Computed values

Task: estimate the HSE06+D3 result for beta-TeO2 (uniaxial strain ε = -1.6% along [001]).
Answer: average volume per atom 15.6 Å³ per atom
Experiment gives unstrained TeO2 (Pbca) a volume of 15.36 Å³/atom (diffraction).

Task: estimate the PBEsol result for LaSb2 [Cmmm, orthorhombic].
Answer: average volume per atom 28.4 Å³ per atom

Q: What does r²SCAN give for Ta3Ti3WIr5 [Cmm2] (at 2.5 GPa)?
A: The average volume per atom is 15.4 Å³ per atom.

Q: What does MACE-MPA-0 (machine-learned potential) give for TiMnSb [P4/nmm, tetragonal]?
A: The average volume per atom is 17.4 Å³ per atom.